{"formula": "orthorhombic Cu2GeSSe2", "sg": "#36", "xc": "r2SCAN0", "calculated smallest direct gap [eV]": 1.981}
{"formula": "cubic SnCsCl3", "sg": "#221", "xc": "HSE06+D3(BJ)", "calculated smallest direct gap [eV]": 1.370, "measured": "optical gap 2.83 eV (at room temperature, by diffuse reflectance, on a powder)"}
{"formula": "4H-ZnS", "sg": "#186", "xc": "r2SCAN meta-GGA", "calculated smallest direct gap [eV]": 2.757, "measured": "band gap 3.85 eV (4H)"}
{"formula": "monoclinic Cu2InLuTe4", "sg": "#10", "xc": "HSE06 hybrid DFT", "calculated smallest direct gap [eV]": 0.646, "median energy of the optical transitions [eV]": 3.783}
{"formula": "2H-AlAgO2", "case": "+2.25% [0001]/[11-20] shear strain", "xc": "DFT (PBEsol)", "calculated smallest direct gap [eV]": 2.607}
{"formula": "rhombohedral Al3GaMg2O8", "sg": "#160", "case": "(10-10) in-plane biaxial strain of +1.2%", "xc": "GW (G₀W₀@r2SCAN)", "calculated smallest direct gap [eV]": 6.335}
{"formula": "tetragonal Pb4CdS5", "sg": "#139", "case": "+1% [100] uniaxial strain", "xc": "HSE06 hybrid DFT", "calculated smallest direct gap [eV]": 1.334, "energy relative to the unstrained cell [meV/atom]": 0.447, "uniaxial stress, positive in tension [GPa]": 0.619}
{"formula": "triclinic SnC2N2Se2", "sg": "#2", "case": "3 GPa", "xc": "rev-vdW-DF2", "calculated smallest direct gap [eV]": 2.058}
{"formula": "tetragonal Ba2OTe", "sg": "#129", "xc": "optB86b-vdW", "calculated smallest direct gap [eV]": 1.751, "measured": "optical gap 2.93 eV (for light polarised perpendicular to c, at an unstated temperature, by optical absorption, on a thin flake of a single crystal)"}
{"formula": "cubic Xe", "sg": "#225", "xc": "HISS", "calculated smallest direct gap [eV]": 7.858, "measured": "Xe (solid, Fm-3m): band gap 9.28 eV (exciton absorption spectrum)"}
{"formula": "AuAgCl6", "sg": "P312", "xc": "AM05", "remark": "doubtful: the gap is so narrow that the bands may be crossed or inverted", "calculated smallest direct gap [eV]": 0.259}
{"formula": "monoclinic Ge2SeTe", "sg": "#11", "xc": "HSE06@PBE", "remark": "doubtful: the k-points may have missed a band edge, or a crossing of bands", "calculated smallest direct gap [eV]": 0.523}